At the PBEsol level, Nb4Ga3 [P6/mmm] shows a bulk elastic modulus of 175 GPa.
At the PBEsol+DMFT level, tetragonal Cs$_{2}$MnF$_{5}$ (cesium manganese fluoride) [P4/mmm] (remark: not the ground state) shows a largest persistent d-electron local moment in the paramagnet of 3.919 Bohr magnetons and a maximum equal-time d-shell moment of 3.969 Bohr magnetons.
According to TM, orthorhombic C$_{5}$GePb$_{5}$Sn [Pmm2] has an optical reflectivity at a wavelength of 589 nm of 39.16 %, an imaginary refractive index (589 nm) of 1.657, a n(193 nm) of 1.441 and an imaginary refractive index (193 nm) of 2.233.
At the PBEsol level, orthorhombic ordered Li$_{0.5}$Na$_{0.5}$AlSe$_{2}$ [Amm2] shows a volume of 25 Å³ per atom.
At the PET-OMat-S (machine-learned potential) level, Ca6Bi2O [Fm-3m] shows a G$_{H}$ of 18.75 GPa, a VRH Young's modulus of 46.77 GPa, a second-order elastic constant C$_{11}$ of 47.86 GPa, a second-order elastic constant C$_{12}$ of 22.31 GPa, a second-order elastic constant C$_{44}$ of 24.25 GPa and a VRH Poisson's ratio of 0.247.
At the PBEsol level, orthorhombic SrHfS$_{3}$ (strontium hafnium sulfide) [Cmcm] shows an electron effective mass of 0.26 mₑ.
At the r2SCAN-L level, Ruddlesden–Popper Sr3Ti2O7 [I4/mmm] shows an electron effective mass of 0.64 mₑ.
At the PET-OMat-S (machine-learned potential) level, monoclinic intermetallic La$_{3}$YAu$_{4}$Sn$_{4}$ [C2/m] (remark: without LO-TO splitting) shows a highest Γ-point phonon frequency of 165 cm-1.
At the r2SCAN level, Co5Cu3 [R-3m] (+2.25% biaxial strain in the (0001) plane) shows a DOS within ~0.2 eV of E$_{F}$ of 0.706 states/eV per atom, a spin polarization ratio near the Fermi energy of -58.86 % and a maximum spin magnetic moment on a single atom of 1.936 Bohr magnetons.
According to SCAN, InGaAlN3 [I4mm] has a harmonic average of the effective mass of holes over crystal directions of 0.695 mₑ.
According to mBEEF, hexagonal intermetallic UFeGa [P-62m] (remark: doubtful) has a DOS within ~0.2 eV of E$_{F}$ of 1.546 states/eV per atom, a spin polarization ratio near the Fermi energy of 55.87 % and a maximum spin magnetic moment on a single atom of 2.036 Bohr magnetons.
Measurements on unstrained AgIn2 (I4/mcm) find a volume of 22.17 Å³/atom (diffraction). At the PET-MAD-S 1.6 (machine-learned potential) level, φ-AgIn$_{2}$ (-0.75% axial strain in the [001] direction) shows a volume of 22 Å³ per atom.
At the rev-vdW-DF2 level, triclinic C$_{8}$H$_{6}$N$_{2}$O$_{2}$Se$_{4}$ [P-1] (-0.8% equibiaxial strain in (100)) shows a harmonic average of the effective mass of holes over crystal directions of 0.489 mₑ.
According to LDA, rhombohedral intermetallic PtGa [R-3m] has a DOS within ~0.2 eV of E$_{F}$ of 0.345 states/eV per atom and an avg. Fermi velocity v$_{F}$ of 8.732 10⁵ m/s.
At the PET-OMat-S (machine-learned potential) level, TiMoAs2 [Pmc21] (+2% uniaxial strain along [001]) shows a volume of 17 Å³ per atom.
In the lab, Co3W (P63/mmc) shows a = 5.12, c = 4.12 Å (DO19). According to PBEsol, D019 Co$_{3}$W [P6$_{3}$/mmc] has an a-axis lattice constant of 5.046 Å, a cell length c of 4.045 Å, a density of 13.43 g/cc, an average nearest-neighbour interatomic distance of 2.466 Å, a minimum distance from Co to its nearest neighbors of 2.449 Å and a longest Co bond length in the first coordination shell of 2.597 Å.
According to HSE06, tetragonal Ag$_{2}$CoSiTe$_{4}$ [I-42m] (+1.6% equibiaxial strain in (001)) has a maximum spin magnetic moment on a single atom of 2.515 Bohr magnetons.
According to LDA, orthorhombic GaIn$_{5}$P$_{3}$Sb$_{3}$ [Pmm2] (remark: doubtful: it includes the strain energy of another functional's geometry) has an enthalpy of formation of -0.1 eV atom⁻¹.
At the PET-OMat-S (machine-learned potential) level, monoclinic Zr$_{4}$CoPt$_{3}$Ge$_{4}$ (zirconium cobalt platinum germanide) [Pm] shows an enthalpy of formation of -0.9 eV atom⁻¹.
According to r2SCAN, BaNa2GeSSe3 [Cmc21] has an enthalpy of formation of -1.3 eV atom⁻¹.
At the r2SCAN+rVV10+SOC level, rhombohedral BaBrSbSr [R3m] shows an enthalpy of formation of -1.8 eV atom⁻¹.
According to PBEsol, rhombohedral intermetallic Lu$_{3}$Fe$_{2}$Co$_{6}$Ni [R-3m] (lattice fixed to that of Y$_{3}$Fe$_{2}$Co$_{6}$Ni) has a magnetic moment of 1.0 μ_B/atom.
According to HSE06+D3, rhombohedral C$_{3}$I$_{3}$Sb$_{3}$ [R-3c] (under 3 GPa pressure) has a calculated E$_{g}$ of 1.3 eV.
At the PET-OMat-S (machine-learned potential) level, tetragonal intermetallic RuPt$_{2}$Ni$_{2}$Al$_{5}$ [P4mm] shows a min. optical phonon freq. at Γ (imag. as negative) of 56.36 cm-1.
According to r2SCAN0, trigonal ordered LiTaSe$_{0.5}$Te$_{1.5}$ [P3m1] (under 1 GPa pressure) has a calculated E$_{g}$ of 1.7 eV.
According to r2SCAN, tetragonal intermetallic Hf$_{8}$Zn [I4/mmm] (under 3 GPa pressure) has a volume of 21 Å³ per atom.
At the r2SCAN level, monoclinic BaO$_{6}$ (barium oxide) [C2/c] (+1.2% [001]/[010] shear strain) shows an average nearest-neighbour interatomic distance of 1.519 Å, a minimum distance from Ba to its nearest neighbors of 2.758 Å and a longest Ba bond length in the first coordination shell of 2.957 Å.
According to PET-OMAD-S (machine-learned potential), orthorhombic La$_{3}$LuBiSb$_{3}$ (lanthanum lutetium bismuth antimonide) [Amm2] (remark: doubtful: it relaxed to a cell whose proportions differ from the given one's by over 8%) has a volume of 33 Å³ per atom.
According to MACE-MPA-0 (machine-learned potential), tetragonal AgCdHgS$_{4}$Si [I-4] (remark: doubtful: it relaxed to a cell whose proportions differ from the given one's by over 8%) has an enthalpy of formation of -0.3 eV atom⁻¹.
According to HSE06, tetragonal ordered CaZr$_{0.5}$Ti$_{0.5}$O$_{3}$ [P4/mmm] has an onset energy of strong light absorption (abs. coeff. 10/μm) of 4.723 eV, an optical reflectivity at a wavelength of 589 nm of 12.84 %, a n(589 nm) of 2.117, an imaginary refractive index (589 nm) of 0.000, a n(193 nm) of 2.001 and an imaginary refractive index (193 nm) of 0.675.
According to r2SCAN, rhombohedral SrIn$_{2}$SnO$_{6}$ (strontium indium tin oxide) [R-3] (-0.5% equibiaxial strain in (0001)) has an electron effective mass of 0.34 mₑ.
At the PBEsol level, orthorhombic Ag$_{2}$S$_{2}$SnTe [Cmc2$_{1}$] (+0.5% axial strain in the [100] direction) shows an E(ε) − E(0) of 0.080 meV per atom and a uniaxial stress (tension positive) of 0.209 GPa.